Relaxed structures from a DFT study of interstitial K in GeAsSe (Pnna)

They can include metastable forms and reference structures, such as a clean host or a free molecule. Learned potentials proposed many of the starting structures, and made any amorphous part.

A periodic cell (As16Ge16KSe16, atomic moments summing to 0.6 μB), relaxed in r2SCAN+rVV10:
49
Lattice="10.1717 0 0 0 10.1885 0 0 0 11.9088" pbc="T T T"
K 3.196 9.735 0.612
Se 7.185 1.593 1.387
Se 0.168 8.912 1.411
As 9.749 4.328 1.544
As 3.009 5.969 1.604
As 8.018 6.034 1.617
Se 5.732 8.399 1.592
Se 1.837 1.971 1.672
As 4.728 4.216 1.657
Ge 6.393 0.044 2.971
Ge 8.727 2.556 3.005
Ge 1.105 0.152 3.08
Ge 9.071 7.733 3.052
Ge 3.56 2.677 3.18
Ge 1.252 5.142 3.164
Ge 4.084 7.561 3.153
Ge 6.396 5.114 3.253
As 4.627 0.888 4.488
As 2.9 9.296 4.468
Se 0.414 6.804 4.624
As 7.986 9.314 4.604
As 9.654 0.936 4.728
Se 7.323 3.523 4.702
Se 2.188 3.702 4.813
Se 5.415 6.577 4.836
Se 2.632 6.335 7.066
Se 4.761 3.442 7.283
Se 8.129 6.577 7.282
As 0.442 9.375 7.305
As 5.707 9.397 7.317
As 2.172 0.95 7.352
Se 9.777 3.441 7.425
As 7.397 1.016 7.512
Ge 3.769 5.065 8.688
Ge 1.345 7.511 8.703
Ge 6.65 7.656 8.8
Ge 3.913 10.178 8.796
Ge 8.929 5.059 8.927
Ge 1.152 2.51 8.985
Ge 6.181 2.569 8.979
Ge 9.023 10.156 9.052
Se 3.211 8.277 10.009
As 5.432 6.062 10.233
As 2.211 4.211 10.427
Se 4.706 1.469 10.508
As 7.132 4.292 10.45
As 0.471 5.945 10.463
Se 8.026 8.58 10.511
Se 10.032 1.395 10.647

A periodic cell (As16Ge16KSe16, atomic moments summing to 0.6 μB), relaxed in r2SCAN+rVV10 with forces of up to 0.12 eV/Å left:
49
Lattice="10.1717 0 0 0 10.1885 0 0 0 11.9088" pbc="T T T"
Se 0.321 8.746 1.125
Se 7.346 1.433 1.151
As 4.647 4.282 1.246
Se 2.096 1.687 1.297
Se 5.537 8.535 1.257
As 2.955 6.029 1.358
As 8.129 5.929 1.52
As 9.822 4.178 1.628
Ge 1.282 0.023 2.739
Ge 9.201 7.737 2.818
Ge 6.357 10.168 2.752
Ge 8.64 2.412 2.864
Ge 3.691 2.568 2.865
Ge 6.256 5.058 2.904
Ge 4.05 7.635 2.87
Ge 1.434 5.138 3.05
Se 6.86 3.187 4.295
As 2.967 9.295 4.314
As 8.043 9.278 4.345
As 4.684 0.827 4.386
As 9.776 0.872 4.393
Se 0.748 7.021 4.37
Se 5.4 6.548 4.534
Se 2.352 3.638 4.604
K 8.798 5.154 5.227
Se 4.861 3.607 7.317
Se 2.901 6.653 7.311
As 5.587 9.437 7.391
As 2.131 0.915 7.503
Se 9.761 3.482 7.528
As 7.328 0.983 7.55
Se 8.101 6.854 7.567
As 0.402 9.308 7.554
Ge 3.875 5.124 8.832
Ge 3.882 0.049 9.002
Ge 6.2 2.601 9.017
Ge 8.914 5.155 9.005
Ge 1.548 7.671 8.986
Ge 1.132 2.522 9.071
Ge 6.463 7.785 9.081
Ge 8.934 0.035 9.191
As 2.2 4.247 10.43
As 7.214 4.264 10.534
As 0.495 6.016 10.481
As 5.474 5.977 10.507
Se 4.683 1.636 10.572
Se 3.046 8.645 10.552
Se 9.912 1.56 10.721
Se 7.957 8.72 10.712

A periodic cell (As32Ge32KSe32, atomic moments summing to 0.6 μB), relaxed in r2SCAN+rVV10:
97
Lattice="10.1717 10.1885 0 10.1717 -10.1885 0 10.1717 0 -11.9088" pbc="T T T"
Se 17.599 1.437 -10.777
Se 20.581 8.763 -10.786
Se 15.702 -1.646 -10.698
Se 12.313 1.652 -10.688
Se 20.754 -1.594 -10.529
Se 22.529 1.59 -10.476
Se 27.538 1.566 -10.493
As 14.778 4.276 -10.489
As 23.362 5.95 -10.518
As 18.229 -4.211 -10.354
Se 25.806 -1.586 -10.444
As 25.059 4.183 -10.434
As 19.94 -5.989 -10.333
As 23.238 -4.143 -10.342
As 19.966 4.236 -10.309
As 18.217 5.959 -10.314
Ge 11.422 0.043 -9.22
Ge 16.581 -0.031 -9.226
Ge 14.229 -2.545 -9.065
Ge 21.659 -0.028 -9.008
Ge 18.858 2.434 -9.044
Ge 13.761 2.563 -9.043
Ge 19.321 7.776 -9.045
Ge 18.821 -7.63 -8.89
Ge 19.314 -2.558 -8.895
Ge 26.666 0.018 -8.925
Ge 16.422 5.033 -8.855
Ge 21.754 5.165 -8.851
Ge 16.516 -5.091 -8.804
Ge 24.376 -2.57 -8.821
Ge 24.004 2.557 -8.832
Ge 21.609 -5.102 -8.741
As 13.135 -0.85 -7.669
As 14.88 0.87 -7.668
Se 10.913 -3.122 -7.552
Se 17.092 3.145 -7.554
As 18.17 -0.881 -7.508
As 9.829 0.903 -7.512
As 19.92 0.866 -7.485
As 8.103 -0.862 -7.448
As 23.284 -0.921 -7.358
Se 15.572 -3.493 -7.338
As 25.004 0.828 -7.276
Se 12.427 3.498 -7.304
Se 17.412 -6.639 -7.249
Se 20.713 -3.526 -7.224
Se 22.539 3.657 -7.23
Se 15.606 6.526 -7.21
K 19.004 5.195 -6.623
Se 18.157 -3.494 -4.66
Se 9.827 3.519 -4.666
Se 14.871 -6.681 -4.645
Se 12.99 -3.537 -4.589
Se 13.157 6.679 -4.571
As 5.55 -0.826 -4.47
Se 14.988 3.553 -4.539
As 20.734 -0.887 -4.367
As 15.642 -0.843 -4.394
As 12.304 0.842 -4.395
As 7.281 0.91 -4.396
As 22.438 0.902 -4.383
As 10.549 -0.896 -4.313
As 17.4 0.887 -4.339
Se 19.882 3.431 -4.337
Se 8.061 -3.378 -4.239
Ge 8.916 5.111 -3.172
Ge 13.967 -5.112 -3.132
Ge 16.728 -2.548 -3.009
Ge 6.149 2.574 -2.996
Ge 11.247 2.569 -3.003
Ge 14.051 5.115 -3.028
Ge 11.704 7.646 -2.953
Ge 11.655 -2.551 -2.878
Ge 3.851 0.018 -2.883
Ge 16.328 2.535 -2.856
Ge 11.254 -7.707 -2.791
Ge 8.883 -5.093 -2.838
Ge 13.977 0.009 -2.781
Ge 19.069 -0.027 -2.752
Ge 6.446 -2.431 -2.708
Ge 8.892 0.039 -2.723
As 15.645 -4.205 -1.564
As 7.234 4.253 -1.566
As 12.307 4.219 -1.528
As 10.575 5.978 -1.55
As 12.369 -5.981 -1.445
As 10.643 -4.216 -1.368
Se 4.738 1.591 -1.351
As 7.198 -6.031 -1.321
As 5.478 -4.285 -1.304
Se 13.116 -1.583 -1.268
Se 18.099 -1.614 -1.302
Se 2.956 -1.542 -1.331
Se 14.843 1.587 -1.253
Se 9.866 1.657 -1.299
Se 9.811 -8.693 -1.182
Se 7.996 -1.451 -1.141

A periodic cell (As16Ge16KSe16, atomic moments summing to 0.6 μB), relaxed in r2SCAN+rVV10:
49
Lattice="10.1717 0 0 0 10.1885 0 0 0 11.9088" pbc="T T T"
Se 0.268 8.735 1.098
Se 7.312 1.425 1.159
Se 2.071 1.659 1.289
As 4.624 4.238 1.251
Se 5.514 8.512 1.261
As 2.934 5.993 1.352
As 8.08 5.898 1.534
As 9.788 4.157 1.622
Ge 1.252 10.178 2.718
Ge 9.162 7.719 2.801
Ge 6.332 10.148 2.759
Ge 8.61 2.398 2.877
Ge 3.659 2.536 2.862
Ge 6.215 5.01 2.929
Ge 4.026 7.602 2.866
Ge 1.403 5.113 3.045
Se 6.832 3.146 4.33
Se 0.716 7.004 4.349
As 8.011 9.247 4.349
As 2.932 9.267 4.303
As 4.653 0.797 4.388
As 9.749 0.829 4.374
Se 5.369 6.525 4.543
Se 2.322 3.61 4.591
K 8.776 5.157 5.187
Se 4.798 3.556 7.302
Se 2.874 6.624 7.279
As 5.566 9.417 7.359
As 2.112 0.912 7.48
As 7.309 0.958 7.512
Se 9.748 3.473 7.498
Se 8.075 6.851 7.541
As 0.39 9.309 7.544
Ge 3.846 5.103 8.811
Ge 3.86 0.022 8.972
Ge 6.178 2.572 8.979
Ge 8.892 5.144 8.967
Ge 1.523 7.645 8.953
Ge 1.106 2.508 9.056
Ge 6.44 7.769 9.067
Ge 8.902 0.016 9.165
As 2.163 4.244 10.416
Se 4.68 1.595 10.545
As 7.193 4.237 10.492
As 0.455 6.011 10.464
As 5.454 5.954 10.481
Se 3.019 8.618 10.521
Se 9.871 1.549 10.696
Se 7.939 8.704 10.698

A periodic cell (As16Ge16KSe16, charge +1), relaxed in HSE06:
49
Lattice="10.1717 0 0 0 10.1885 0 0 0 11.9088" pbc="T T T"
K 9.443 0.366 0.646
Se 2.386 1.401 1.395
Se 5.485 8.673 1.369
Se 7.035 1.872 1.599
As 8.132 5.931 1.624
Se 0.812 8.245 1.632
As 4.77 4.211 1.686
As 9.857 4.205 1.666
As 3.043 5.94 1.677
Ge 6.365 0.021 2.913
Ge 4.142 7.655 3.049
Ge 1.487 10.097 2.991
Ge 3.672 2.516 3.066
Ge 9.234 7.536 3.109
Ge 8.698 2.649 3.157
Ge 1.342 5.096 3.264
Ge 6.446 5.114 3.25
As 9.84 0.855 4.41
As 8.11 9.3 4.397
As 4.764 0.894 4.551
As 3.104 9.272 4.597
Se 2.204 3.429 4.676
Se 5.588 6.759 4.689
Se 7.373 3.64 4.829
Se 0.367 6.574 4.82
Se 10.005 3.809 7.071
Se 8.021 6.828 7.211
Se 4.695 3.634 7.288
Se 3.018 6.859 7.325
As 7.141 0.97 7.382
As 0.519 9.464 7.408
As 2.261 1.022 7.46
As 5.442 9.381 7.51
Ge 8.97 5.227 8.643
Ge 1.167 2.802 8.733
Ge 8.91 0.155 8.849
Ge 3.868 5.242 8.799
Ge 6.148 2.655 8.883
Ge 6.614 7.737 8.879
Ge 1.532 7.801 8.916
Ge 3.836 0.138 9.136
Se 9.606 2.013 10.146
As 7.301 4.339 10.246
As 2.137 4.387 10.338
As 0.404 6.112 10.287
As 5.581 6.081 10.344
Se 8.141 8.732 10.408
Se 4.794 1.712 10.592
Se 2.852 8.794 10.619

A periodic cell (As16Ge16KSe16, net moment 1 μB), relaxed in HSE06:
49
Lattice="10.1717 0 0 0 10.1885 0 0 0 11.9088" pbc="T T T"
K 3.691 10.14 0.708
Se 7.215 1.456 1.365
Se 0.293 8.753 1.404
As 9.761 4.265 1.561
As 2.993 5.898 1.612
As 8.025 5.955 1.599
Se 5.772 8.249 1.619
Se 1.757 1.909 1.735
As 4.696 4.15 1.673
Ge 8.737 2.452 2.983
Ge 9.106 7.645 3.014
Ge 6.423 10.123 2.957
Ge 1.121 0.026 3.068
Ge 4.075 7.482 3.137
Ge 3.527 2.625 3.196
Ge 1.251 5.08 3.179
Ge 6.388 5.052 3.231
As 2.935 9.243 4.442
As 4.648 0.822 4.45
Se 7.295 3.419 4.641
Se 0.392 6.724 4.632
As 8.008 9.207 4.569
As 9.658 0.813 4.704
Se 2.196 3.67 4.834
Se 5.398 6.499 4.818
Se 4.776 3.594 7.201
Se 2.735 6.555 7.17
Se 8.112 6.677 7.323
As 2.123 0.956 7.385
Se 9.764 3.518 7.378
As 0.406 9.387 7.363
As 5.634 9.399 7.369
As 7.336 0.997 7.465
Ge 3.784 5.124 8.697
Ge 3.855 0.028 8.843
Ge 6.187 2.664 8.846
Ge 1.373 7.606 8.824
Ge 8.924 5.115 8.899
Ge 6.627 7.702 8.857
Ge 8.956 0.029 9.046
Ge 1.084 2.553 8.951
Se 3.131 8.45 10.231
Se 4.628 1.697 10.349
As 5.436 6.076 10.262
As 2.184 4.233 10.364
As 7.132 4.314 10.396
As 0.453 5.955 10.46
Se 8.012 8.649 10.532
Se 9.902 1.521 10.6

A periodic cell (As16Ge16KSe16, charge -1), relaxed in HSE06:
49
Lattice="10.1717 0 0 0 10.1885 0 0 0 11.9088" pbc="T T T"
As 4.6 4.355 1.08
Se 0.298 8.803 1.138
Se 7.271 1.41 1.214
Se 2.089 1.707 1.33
As 2.908 6.072 1.34
Se 5.529 8.569 1.328
As 8.153 5.928 1.491
As 9.816 4.156 1.609
Ge 1.295 0.045 2.753
Ge 6.221 5.054 2.775
Ge 9.205 7.737 2.8
Ge 8.614 2.413 2.862
Ge 3.809 2.554 2.854
Ge 4.022 7.628 2.876
Ge 6.322 10.171 2.873
Ge 1.448 5.082 3.023
Se 6.816 3.226 4.234
Se 0.727 6.961 4.314
As 2.936 9.257 4.345
As 9.764 0.87 4.376
As 8.076 9.256 4.354
As 4.661 0.77 4.546
Se 5.385 6.486 4.465
Se 2.345 3.604 4.571
K 8.789 5.153 5.246
As 5.639 9.513 7.24
Se 4.852 3.665 7.38
Se 2.978 6.614 7.382
As 2.105 0.943 7.491
As 7.364 1.039 7.517
Se 9.768 3.513 7.584
Se 8.095 6.877 7.604
As 0.42 9.315 7.574
Ge 3.925 0.045 8.88
Ge 6.22 2.608 9.001
Ge 3.915 5.128 8.976
Ge 8.905 5.194 9.026
Ge 1.582 7.669 8.976
Ge 1.128 2.517 9.095
Ge 6.35 7.8 9.089
Ge 8.907 0.019 9.166
Se 4.691 1.601 10.493
As 2.158 4.255 10.473
As 0.498 6.054 10.488
Se 3.116 8.66 10.475
As 7.263 4.207 10.552
Se 9.913 1.509 10.708
As 5.528 5.909 10.679
Se 7.971 8.705 10.685

A periodic cell (As16Ge16KSe16, charge +1), relaxed in DD-RSH-CAM:
49
Lattice="10.1717 0 0 0 10.1885 0 0 0 11.9088" pbc="T T T"
K 9.447 0.37 0.641
Se 2.372 1.406 1.395
Se 5.492 8.666 1.363
Se 7.032 1.87 1.594
As 8.12 5.944 1.597
Se 0.807 8.245 1.622
As 4.775 4.21 1.674
As 9.845 4.213 1.672
As 3.05 5.944 1.667
Ge 6.361 0.02 2.911
Ge 4.142 7.661 3.047
Ge 1.484 10.092 2.992
Ge 3.67 2.517 3.06
Ge 9.236 7.528 3.103
Ge 8.693 2.642 3.16
Ge 6.449 5.116 3.244
Ge 1.347 5.1 3.26
As 9.847 0.859 4.423
As 8.116 9.303 4.39
As 4.762 0.898 4.554
As 3.101 9.274 4.606
Se 2.208 3.434 4.672
Se 5.587 6.758 4.684
Se 7.369 3.639 4.827
Se 0.367 6.569 4.822
Se 10.005 3.817 7.068
Se 8.021 6.824 7.212
Se 4.691 3.629 7.297
Se 3.014 6.858 7.331
As 7.143 0.972 7.369
As 0.512 9.457 7.397
As 2.253 1.021 7.47
As 5.449 9.373 7.505
Ge 8.964 5.222 8.648
Ge 1.165 2.814 8.736
Ge 8.91 0.157 8.846
Ge 3.867 5.242 8.808
Ge 6.156 2.657 8.884
Ge 6.617 7.73 8.884
Ge 1.529 7.802 8.919
Ge 3.844 0.135 9.137
Se 9.61 2.014 10.146
As 7.306 4.332 10.269
As 0.404 6.106 10.291
As 2.145 4.383 10.36
As 5.583 6.075 10.356
Se 8.146 8.73 10.409
Se 4.795 1.718 10.589
Se 2.849 8.799 10.62

A periodic cell (As16Ge16KSe16, net moment 1 μB), relaxed in DD-RSH-CAM:
49
Lattice="10.1717 0 0 0 10.1885 0 0 0 11.9088" pbc="T T T"
K 3.698 10.143 0.705
Se 7.207 1.468 1.37
Se 0.306 8.743 1.391
As 9.764 4.25 1.545
As 2.991 5.89 1.606
As 8.032 5.944 1.6
Se 5.772 8.244 1.618
Se 1.757 1.913 1.725
As 4.697 4.14 1.663
Ge 8.731 2.459 2.985
Ge 9.109 7.649 3.007
Ge 6.424 10.121 2.958
Ge 1.124 0.024 3.057
Ge 4.072 7.479 3.135
Ge 3.522 2.622 3.197
Ge 1.245 5.074 3.176
Ge 6.38 5.055 3.229
As 2.932 9.24 4.447
As 4.648 0.82 4.457
Se 7.29 3.425 4.64
Se 0.389 6.723 4.629
As 8.008 9.206 4.575
As 9.658 0.815 4.693
Se 2.192 3.667 4.836
Se 5.396 6.505 4.82
Se 4.776 3.597 7.208
Se 2.735 6.559 7.165
Se 8.109 6.675 7.329
As 0.403 9.376 7.347
As 5.629 9.399 7.349
As 2.116 0.95 7.388
Se 9.756 3.515 7.388
As 7.337 0.995 7.473
Ge 3.773 5.126 8.7
Ge 3.86 0.028 8.84
Ge 1.379 7.612 8.821
Ge 6.186 2.667 8.855
Ge 8.92 5.115 8.91
Ge 6.627 7.712 8.855
Ge 8.973 0.035 9.048
Ge 1.088 2.56 8.956
Se 3.136 8.45 10.231
As 5.436 6.078 10.258
Se 4.629 1.696 10.355
As 2.187 4.232 10.386
As 7.132 4.313 10.416
As 0.459 5.962 10.462
Se 8.019 8.655 10.526
Se 9.909 1.53 10.609

A periodic cell (As16Ge16KSe16, charge -1), relaxed in DD-RSH-CAM:
49
Lattice="10.1717 0 0 0 10.1885 0 0 0 11.9088" pbc="T T T"
As 4.598 4.348 1.08
Se 0.304 8.804 1.138
Se 7.268 1.413 1.211
Se 2.087 1.71 1.331
As 2.909 6.071 1.336
Se 5.529 8.57 1.327
As 8.154 5.928 1.484
As 9.816 4.153 1.603
Ge 1.294 0.047 2.755
Ge 6.222 5.052 2.775
Ge 9.209 7.737 2.799
Ge 8.611 2.411 2.862
Ge 3.807 2.554 2.856
Ge 4.025 7.627 2.878
Ge 6.322 10.172 2.872
Ge 1.448 5.081 3.021
Se 6.817 3.227 4.238
Se 0.728 6.958 4.318
As 2.935 9.257 4.35
As 9.764 0.872 4.385
As 8.075 9.254 4.359
As 4.659 0.773 4.549
Se 5.387 6.485 4.468
Se 2.345 3.605 4.572
K 8.787 5.154 5.25
As 5.64 9.507 7.236
Se 4.851 3.666 7.378
Se 2.977 6.614 7.377
As 2.105 0.944 7.484
As 7.364 1.039 7.512
Se 9.765 3.516 7.582
Se 8.095 6.878 7.603
As 0.419 9.313 7.564
Ge 3.925 0.044 8.88
Ge 6.218 2.609 9
Ge 3.914 5.13 8.975
Ge 8.904 5.196 9.029
Ge 1.584 7.67 8.973
Ge 1.125 2.517 9.094
Ge 6.354 7.801 9.091
Ge 8.908 0.016 9.165
Se 4.69 1.601 10.494
As 2.158 4.255 10.479
As 0.499 6.056 10.493
Se 3.12 8.657 10.475
As 7.261 4.208 10.557
Se 9.909 1.51 10.707
As 5.529 5.914 10.68
Se 7.976 8.702 10.687

A periodic cell (As16Ge16KSe16, net moment 1 μB), relaxed in HSE06 with forces of up to 0.11 eV/Å left:
49
Lattice="10.1717 0 0 0 10.1885 0 0 0 11.9088" pbc="T T T"
Se 7.281 1.424 1.146
Se 0.283 8.751 1.095
As 4.601 4.268 1.229
Se 2.083 1.676 1.282
Se 5.525 8.502 1.292
As 2.926 6.022 1.35
As 8.074 5.929 1.517
As 9.772 4.185 1.584
Ge 1.262 0.008 2.697
Ge 8.601 2.414 2.823
Ge 9.164 7.745 2.781
Ge 6.328 10.161 2.764
Ge 3.656 2.564 2.86
Ge 6.209 5.037 2.889
Ge 4.024 7.605 2.876
Ge 1.384 5.122 3.014
As 9.748 0.857 4.319
Se 6.833 3.171 4.263
Se 0.695 7.002 4.316
As 2.928 9.28 4.284
As 8.029 9.277 4.325
As 4.645 0.808 4.378
Se 5.36 6.509 4.525
Se 2.285 3.622 4.561
K 8.748 5.168 5.245
Se 4.821 3.572 7.3
Se 2.885 6.617 7.306
As 5.576 9.401 7.373
As 2.09 0.858 7.515
As 7.307 0.941 7.544
Se 9.738 3.454 7.535
Se 8.134 6.863 7.613
As 0.369 9.268 7.589
Ge 3.861 5.09 8.818
Ge 3.872 0.01 8.974
Ge 6.172 2.572 8.976
Ge 8.903 5.119 9.008
Ge 1.545 7.624 8.983
Ge 1.102 2.478 9.068
Ge 6.444 7.757 9.08
Ge 8.892 0.003 9.196
As 2.198 4.2 10.409
Se 4.658 1.615 10.521
As 7.192 4.207 10.508
As 5.469 5.929 10.488
As 0.5 5.964 10.472
Se 3.06 8.601 10.519
Se 9.87 1.535 10.706
Se 7.903 8.713 10.721

A periodic cell (As16Ge16KSe16, net moment 1 μB), relaxed in DD-RSH-CAM:
49
Lattice="10.1717 0 0 0 10.1885 0 0 0 11.9088" pbc="T T T"
Se 7.277 1.427 1.141
Se 0.287 8.751 1.096
As 4.596 4.268 1.235
Se 2.086 1.677 1.286
As 2.924 6.029 1.343
Se 5.522 8.505 1.294
As 8.067 5.937 1.501
As 9.767 4.192 1.58
Ge 1.261 0.009 2.702
Ge 8.602 2.413 2.82
Ge 9.164 7.744 2.78
Ge 6.325 10.167 2.763
Ge 3.649 2.569 2.87
Ge 6.214 5.037 2.89
Ge 4.026 7.606 2.882
Ge 1.384 5.124 3.011
As 9.754 0.866 4.332
Se 6.838 3.17 4.266
Se 0.693 7 4.319
As 2.923 9.278 4.296
As 8.033 9.283 4.325
As 4.64 0.811 4.384
Se 5.364 6.507 4.529
Se 2.276 3.625 4.568
K 8.751 5.166 5.251
Se 4.824 3.575 7.293
Se 2.885 6.615 7.3
As 5.577 9.397 7.37
As 2.09 0.858 7.498
As 7.311 0.94 7.533
Se 9.739 3.451 7.534
Se 8.141 6.861 7.617
As 0.37 9.263 7.581
Ge 3.862 5.09 8.814
Ge 3.866 0.005 8.97
Ge 6.17 2.569 8.97
Ge 8.911 5.117 9.013
Ge 1.547 7.62 8.982
Ge 1.103 2.471 9.064
Ge 6.448 7.755 9.08
Ge 8.893 0 9.193
As 2.197 4.197 10.409
Se 4.653 1.613 10.515
As 7.193 4.204 10.509
As 5.471 5.929 10.489
As 0.503 5.966 10.487
Se 3.062 8.595 10.521
Se 9.867 1.534 10.704
Se 7.899 8.718 10.723
